Calculated properties

Q: What does DFT (PBEsol) give for ZrHf2SiC4 in R3m (on the lattice of ZrNb2SiC4)?
A: The density of electronic states g(E) within roughly 0.2 eV on either side of the Fermi level is 0.172 states/eV per atom.

Task: estimate the WC result for UCo2Ge2 in I4/mmm ((001)-plane biaxial strain: +0.8%).
Answer: calculated bandgap energy 0.0 eV
In experiments on unstrained UCo2Ge2 (LT, ThCr2Si2 type, I4/mmm), the band gap is 0 eV (a metal, no gap).

Task: estimate the DFT (PBEsol) result for Ge2Si2C in Imm2 (-3.6% biaxial strain in the (100) plane).
Answer: density of electronic states g(E) within roughly 0.2 eV on either side of the Fermi level 0.095 states/eV per atom, strain energy Es 25.88 meV per atom and mean biaxial stress (tension positive) -7.143 GPa

Task: estimate the r2SCAN+D3(BJ) result for C6H6In2F2O4 in P-1 (P = 2 GPa).
Answer: unit-cell parameter a 5.163 Å, lattice parameter b 5.188 Å, cell length c 7.634 Å, D_calc 3.435 g/cc, average nearest-neighbor distance 1.227 Å and d_min(C–first shell) 1.084 Å

Q: What does PET-OMAD-S (machine-learned potential) give for ZnMoSe4 in P2/c?
A: The formation energy is -0.2 eV per atom.

Q: What does vdW-DF-cx give for 1T-PdS2 in P-3m1?
A: The C13 is 47.86 GPa, the C33 is 78.50 GPa, the C44 is 40.24 GPa and the Poisson's ratio (Hill) is 0.274.

Task: estimate the DFT-LDA result for SrMg2Ir4Si4 in I-42m (remark: doubtful: it includes the strain energy of another functional's geometry).
Answer: formation energy -0.7 eV per atom

Task: estimate the HSE06 hybrid DFT result for YOs2GeP in I4mm.
Answer: lowest q = 0 optical phonon frequency ν_opt (minus sign if imaginary) 122.6 cm-1

Q: What does rVV10 give for C16H14IN3Se2 in P1 (remark: doubtful: the cell isn't fully relaxed)?
A: The formation energy is 0.0 eV per atom.

Task: estimate the DFT (PBEsol) result for T′-La2CuO4 in I4/mmm.
Answer: D_calc 6.865 g/cc, average nearest-neighbor distance 2.194 Å, unit-cell parameter a 3.962 Å, cell length c 12.49 Å and average distance from the La site to its 8 nearest neighbors 2.533 Å
When it is measured, a = 3.814, c = 13.15 Å (tetragonal, tetragonal approximation of orthorhombic structure). When La2CuO4 (Cmce) is measured, the density is 7.03 g/cm³ (single crystal, annealed in N2).

Q: What does HSE06 hybrid DFT give for zircon scandium vanadate ((001)-plane biaxial strain: +1%)?
A: The volume is 12 A^3/atom.
As measured, unstrained ScVO4 (I41/amd) has a volume of 11.79 Å³/atom (296 K, diffraction).

Task: estimate the DFT (PBEsol) result for NpOSe in P4/nmm ([100] axis strained uniaxially by +0.8%).
Answer: volume 17 A^3/atom
In the lab, unstrained NpOSe (P4/nmm) shows a volume of 17.31 Å³/atom (100 K, diffraction).

Task: estimate the r2SCAN meta-GGA result for LaAu2Hg2 in I4/mmm.
Answer: density of electronic states g(E) within roughly 0.2 eV on either side of the Fermi level 0.479 states/eV per atom

Q: What does r2SCAN meta-GGA give for dimanganese trioxide (Mn2O3) in R-3?
A: The unit-cell parameter a is 10.37 Å, the cell length c is 25.47 Å, the D_calc is 5.304 g/cc, the average nearest-neighbor distance is 1.952 Å, the d_min(Mn–first shell) is 1.909 Å and the longest Mn bond length in the first coordination shell is 2.680 Å.
Measurements on it find a = 10.304, c = 25.769 Å (diffraction). Measurements on Mn2O3 (cubic, Ia-3) find a density of 4.81 g/cm³.

Task: estimate the Stillinger-Weber (force field) result for Zn2CdTe3 in Cmc21.
Answer: lowest q = 0 optical phonon frequency ν_opt (minus sign if imaginary) 57.09 cm-1

Task: estimate the rSCAN result for a 2D sheet of Zr3TeSeS4.
Answer: VBM depth below vacuum 6.2 eV